Lattice constant a: theory against experiment

TlScS2 (P63/mmc). Calculations give 3.804 Å with GGA-PBE, 3.728 Å with GGA-PBEsol and 3.785 Å with r²SCAN. Measurements give 3.761 Å (powder).

Ti5Al2C3 (R-3m). Calculations give 3.023 Å with DFT-LDA, 3.064 Å with r²SCAN, 3.074 Å with GGA-PBE and 3.045 Å with GGA-PBEsol. Measurements give 3.064 Å (powder, X-ray diffraction).

argyrodite Li6PO5Br. Calculations give 8.275 Å with HSE, 8.272 Å with r²SCAN and 8.272 Å with GGA-PBEsol. In the lab it is 8.297 Å (X-ray diffraction).

YFe2 (Fd-3m). Calculations give 7.119 Å with GGA-PBEsol. In the lab it is 7.357 Å (C15 cubic Laves phase, 300 K, powder XRD), 7.36 Å and 7.363 Å.

β-Nb2N. Calculations give 5.26 Å with GGA-PBEsol, 5.299 Å with r²SCAN, 5.309 Å with GGA-PBE and 5.233 Å with DFT-LDA. Measurements give 5.267 Å.

zircon LuVO4. Calculations give 6.929 Å with DFT-LDA, 7.093 Å with GGA-PBE, 7.022 Å with vdW-DF-cx, 7.034 Å with vdW-DF3-opt2 and 7.036 Å with HSE. Measurements give 7.026 Å (zircon), 7.024 Å (single crystal, 296 K, single-crystal XRD), 7.023 Å (298 K, diffraction) and 7.024 Å (zircon type).

Nb5Te4 (I4/m). Calculations give 10.37 Å with r²SCAN and 10.28 Å with GGA-PBEsol. Experiment gives 10.231 Å (diffraction).

CuGaI4 (I-4). Calculations give 6.623 Å with GGA-PBE, 6.539 Å with HSE and 6.125 Å with GGA-PBEsol. In the lab it is 6.123 Å (diffraction).

B2 YCd. Calculations give 3.736 Å with r²SCAN. Measurements give 3.719 Å (CsCl type, 298 K).

cubic perovskite SrNbO3. Calculations give 4.062 Å with GGA-PBE, 4.038 Å with r²SCAN and 4.018 Å with GGA-PBEsol. Experiment gives 4.02 Å (cubic perovskite).

AgFeO2 (R-3m). Calculations give 2.82 Å with GGA-PBEsol. Experiment gives 3.039 Å (3R delafossite, 300 K, hexagonal setting, powder XRD).

Y3CuSnS7 (P63). Calculations give 9.737 Å with r²SCAN and 9.723 Å with HSE. Measurements give 9.67 Å (hexagonal).

spinel MnO2. Calculations give 8.02 Å with GGA-PBEsol and 8.132 Å with GGA-PBE. Experiment gives 8.029 Å (spinel (λ)).

EuFe2As2 (I4/mmm). Calculations give 3.978 Å with GGA-PBE and 3.931 Å with GGA-PBEsol. In the lab it is 3.906 Å (diffraction) and 3.907 Å (ThCr2Si2-type tetragonal, single crystal, powder x-ray diffraction).

Heusler ErPd2In. Calculations give 6.676 Å with GGA-PBEsol. In the lab it is 6.686 Å (powder X-ray diffraction) and 6.68 Å (diffraction).

spinel Er2CdS4. Calculations give 11.17 Å with HSE, 11.15 Å with PBE0, 11.22 Å with GGA-PBE, 11.05 Å with GGA-PBEsol and 10.94 Å with DFT-LDA. Experiment gives 11.135 Å (spinel) and 11.1 Å (diffraction).